SrAuCuGe2 (I-4m2) by PET-OMAD-S (machine-learned potential) → enthalpy of formation -0.46 eV/atom
RbK3Zn2Se4 (Cm) by PBEsol → hole conductivity effective mass (directional harmonic mean) 1.539 m₀, GH 10.37 GPa, Hill-averaged Young's modulus 27.06 GPa, frequency of the highest optical mode at Γ in the computed cell 223.1 cm^-1, alloy formation enthalpy from the Ibam parent compounds K2ZnSe2 and Rb2ZnSe2 2.469 meV/atom, ν (Hill average) 0.304
Cs2ScAlTe4 (C2), biaxial ε∥ = +2%, (001) plane by PBEsol → theoretical VBM–CBM gap 1.92 eV
Pd5AuCu2 (I4/mmm) by r²SCAN+SOC → volume per atom 14.4 Å³/atom
Na2PbGeTe4 (I-42m) by PET-MAD-S 1.6 (machine-learned potential) → GH 4.42 GPa, Hill-averaged Young's modulus 12.48 GPa, frequency of the highest optical mode at Γ in the computed cell 212.3 cm^-1, ν (Hill average) 0.411, longitudinal sound velocity vl (polycrystalline) 2.296 km s⁻¹, speed of sound (shear waves, polycrystal) 0.892 km s⁻¹
Y2ScPt6Pd3 (C2/m), +1.5% biaxial strain in the (010) plane, other dimensions held by PBEsol → theoretical VBM–CBM gap 0.00 eV
MnGa (Cmcm) by PBEsol (remark: without LO-TO splitting) → ω_max(Γ) 295 cm^-1
Sr2CaAl (P4/mmm) by PBEsol → elastic tensor component C13 16.07 GPa, elastic tensor component C33 26.28 GPa, elastic tensor component C44 18.49 GPa, polarization-averaged intraband plasma energy 3.125 eV, Drude plasma frequency for light polarized in the basal plane 3.164 eV, bare c-axis plasma frequency ωp,c 3.047 eV
WSn3S3Se5 (P3m1) by r²SCAN+rVV10 → theoretical VBM–CBM gap 0.00 eV
CaSnS2 (P4/mmm), +1.5% biaxial strain in the (001) plane by r2SCAN → a-axis length 4.134 Å, lattice parameter c 5.729 Å, mass per unit volume 3.780 g/cc, average nearest-neighbor distance 2.865 Å, shortest S–neighbor distance in the first coordination shell 2.865 Å, longest S–X distance (X = first-shell neighbor) 2.923 Å
GeO2 (I41/amd) by r2SCAN → theoretical VBM–CBM gap 3.19 eV [experiment: GeO2 (amorphous): optical gap = 5.6 eV (absorption edge, fused glass)]
MgZn2O3 (I4/mmm), biaxial ε∥ = +0.75%, (001) plane by r2SCAN → a-axis length 3.031 Å, lattice parameter c 12.65 Å, mass per unit volume 5.801 g/cc, average nearest-neighbor distance 2.104 Å, shortest Zn–neighbor distance in the first coordination shell 2.117 Å, longest Zn–X distance (X = first-shell neighbor) 2.143 Å
Ca2Bi2AlBO8 (Cm) by r2SCAN → ε∞ (isotropic average) 4.006, static refractive index n(0) averaged over directions 2.002
Co4Ti3Al (Im-3m), on the lattice of Co4Ti3Fe by WC → magnetic moment per atom 0.31 μ_B/atom
orthorhombic tin monoselenide (Pnma), ε_[100] = +1.6%, uniaxial by r²SCAN+rVV10 → lowest q = 0 optical phonon frequency ν_opt (minus sign if imaginary) 30.14 cm^-1
Ru2Al (P-3m1) by HISS (remark: not the ground state) → magnetic moment per atom 0.34 μ_B/atom
SrAlGaS2Se2 (Ama2) by r2SCAN → mean bond length at the Al site for 4-fold coordination 2.336 Å
BaLaCd2Sn2 (P-3m1), using the BaLaAu2Sn2 cell parameters by WC → density of states within about 0.2 eV of the Fermi energy 0.513 states/eV per atom
In5P2As2Sb (R3m) by PBEsol → elastic tensor component C44 22.78 GPa, ν (Hill average) 0.303, Vickers hardness HV from an empirical formula 3.820 GPa, longitudinal sound velocity vl (polycrystalline) 4.094 km s⁻¹, speed of sound (shear waves, polycrystal) 2.178 km s⁻¹, θD^el 237.9 K
HfZrCO (R3m) by r2SCAN → volume per atom 12.6 Å³/atom
ScYInGa (P4mm), using the LaYInGa cell parameters by PBEsol → density of states within about 0.2 eV of the Fermi energy 0.679 states/eV per atom, mean Fermi velocity ⟨vF⟩ 3.808 10⁵ m/s, polarization-averaged intraband plasma energy 3.928 eV, Drude plasma frequency for light polarized in the basal plane 4.031 eV, bare c-axis plasma frequency ωp,c 3.713 eV, bulk resistivity × MFP, directional mean 15.89 10⁻¹⁶ Ω m²
Bi2O2Se (I4/mmm), +0.5% uniaxial strain along [100] by r2SCAN → volume per atom 18.7 Å³/atom [experiment: unstrained Bi2O2Se (I4/mmm): volume = 18.49 Å³/atom (diffraction)]
ZrNbMn2 (P4/mmm) by PET-OMat-S (machine-learned potential) → B0 165 GPa
Y3CuZn2 (P-3m1) by PET-OMAD-S (machine-learned potential) → B0 64 GPa
SnTiS2Se2 (P3m1) by r²SCAN+rVV10 → enthalpy of formation -0.95 eV/atom
CaSc2Cu3 (P4/mmm) by r2SCAN → volume per atom 18.4 Å³/atom
ZrMo2N (P4/nmm) by r2SCAN → lowest q = 0 optical phonon frequency ν_opt (minus sign if imaginary) 96.69 cm^-1
C3BrN (P21/m) by r²SCAN+rVV10+SOC (remark: doubtful: it relaxed to a cell whose proportions differ from the given one's by over 8%) → enthalpy of formation 0.70 eV/atom
YSc2InN4 (Cmmm), +1% (001) biaxial strain, out-of-plane dimension fixed by PET-OMAD-S (machine-learned potential) → E_strained − E_unstrained 3.317 meV/atom, average in-plane stress (tensile positive) 4.206 GPa
ordered Mg0.5Cd0.25Zn0.25Se0.25S0.75 (Cm) by r2SCAN → mass per unit volume 3.578 g/cc, average nearest-neighbor distance 2.411 Å, a-axis length 8.122 Å, unit cell dimension b 8.111 Å, lattice parameter c 6.943 Å, cell angle beta (conventional cell) 125.4 °
silver orthotellurate (Ag6TeO6) (R-3) by MACE-MPA-0 (machine-learned potential) → B0 51 GPa
CsKRb2Mg4P4 (I4mm), +2% biaxial strain in the (100) plane, other dimensions held by LDA → theoretical VBM–CBM gap 1.12 eV